With r2SCAN+U, we obtain for Li2NiF4 in Imma an average volume per atom of 10.1 A^3/atom.
Calculations on rhombohedral NiPtO₂ in R3̄m with r²SCAN yield an average volume per atom of 10.6 A^3/atom.
With r2SCAN+U, we obtain for orthorhombic ZnSO₄ in Cmcm an average volume per atom of 11.1 A^3/atom. Experimentally, ZnSO4 (Pnma) has a volume of 11.55 Å³/atom (diffraction).
Calculations on Cu2In2SeS3 in C2 with r2SCAN+rVV10 yield an average volume per atom of 21.7 A^3/atom.
Calculations on tetragonal Fe₄Ge in I4/m with r²SCAN yield an average volume per atom of 12.2 A^3/atom.
With r2SCAN+rVV10, we obtain for monoclinic Tb₅BiTe₅ in C2/m an average volume per atom of 31.8 A^3/atom.
Calculations on rhombohedral TiCrC₂ in R3̄m with r²SCAN yield an average volume per atom of 9.4 A^3/atom.
Calculations on orthorhombic SrZrF₆ in Cmme with r2SCAN+rVV10 yield an average volume per atom of 13.6 A^3/atom.
Calculations on monoclinic Li₂PbO₃ in C2/c with HSE yield an average volume per atom of 10.6 A^3/atom.
Calculations on BaNd2O4 in Pnma with r²SCAN yield an average volume per atom of 17.2 A^3/atom.
Calculations on YNiBC in P4/nmm with r²SCAN yield an average volume per atom of 12.0 A^3/atom.
With r2SCAN+D4, we obtain for SiTe in Pnma an average volume per atom of 26.9 A^3/atom.
With r²SCAN, we obtain for rhombohedral CaTiAs₂ in R3̄m an average volume per atom of 21.1 A^3/atom.
Calculations on tetragonal Cd₃Mn₂Te₅ in I4̄m2 with r²SCAN yield an average volume per atom of 33.6 A^3/atom.
With HSE, we obtain for tetragonal Zn₂SnS₄ in I4̄2m an average volume per atom of 23.0 A^3/atom.
With r²SCAN, we obtain for orthorhombic CaRhCu in Pnma an average volume per atom of 18.1 A^3/atom.